Computed values

We ran DFT (r2SCAN) on NdTiTaO6 in Pmc21 and found that its formation energy is -3.4 eV per atom. When PtInAl in R-3m is calculated with DFT-PBEsol, the formation energy is -0.7 eV per atom. We ran r²SCAN+rVV10 on TlGeBr2Cl in Cm and found that its formation energy is -0.8 eV per atom. We ran optB86b-vdW on (HF)4(NO2F) in P1 and found that its formation energy is -1.3 eV per atom. When La5Sn3C in P63/mcm is calculated with r²SCAN+rVV10, the formation energy is -0.8 eV per atom. When MnRhAs in P-62m is calculated with DFT (r2SCAN), the formation energy is -0.5 eV per atom. We ran DFT (r2SCAN) on ThSn in Fm-3m and found that its formation energy is -0.6 eV per atom. When MgAg3 in P63/mmc is calculated with DFT (r2SCAN), the formation energy is -0.1 eV per atom. We ran DFT (r2SCAN) on Rb3NaPb4O6 in R3 and found that its formation energy is -1.4 eV per atom. When 1T-IrTe2 is calculated with DFT-PBEsol, the formation energy is -0.3 eV per atom. We ran r²SCAN+rVV10 on SbOCl in Pnma and found that its formation energy is -1.3 eV per atom. In the lab, SbOCl (P21/c) shows a formation enthalpy of -374 kJ/mol. We ran DFT (r2SCAN) on Mg2TaN3 in C2/m and found that its formation energy is -1.3 eV per atom. When Tl3InCl4 in Im-3m is calculated with r²SCAN+rVV10, the formation energy is -1.1 eV per atom. We ran DFT (r2SCAN) on SrGa2N2 in R-3m and found that its formation energy is -0.6 eV per atom. When Ca2Pt3O8 in R-3m is calculated with DFT (r2SCAN), the formation energy is -1.5 eV per atom. We ran hybrid DFT (HSE06) on RbBaInAs2 in C2/m and found that its formation energy is -0.8 eV per atom. We ran r²SCAN+rVV10 on CsBeH3 in Pmmn and found that its formation energy is -0.2 eV per atom. When ZrPtAl in Pnma is calculated with DFT (r2SCAN), the formation energy is -1.1 eV per atom. When Cs4ZrTe3Se in Pnma is calculated with r²SCAN+rVV10, the formation energy is -1.4 eV per atom. When LuThSe4 in P4mm is calculated with optB86b-vdW, the formation energy is -1.6 eV per atom. We ran r²SCAN+rVV10 on ScI3 in R-3 and found that its formation energy is -1.4 eV per atom. As measured, it has a formation enthalpy of -552 kJ/mol (FeCl3 type, 298 K). We ran DFT-PBEsol on Li3Pt3H2 in Cmmm and found that its formation energy is -0.5 eV per atom. We ran r²SCAN+rVV10 on Ir2HgTe in P-6m2 and found that its formation energy is 0.3 eV per atom. We ran DFT (r2SCAN) on Na2NiP in Cmcm and found that its formation energy is -0.4 eV per atom.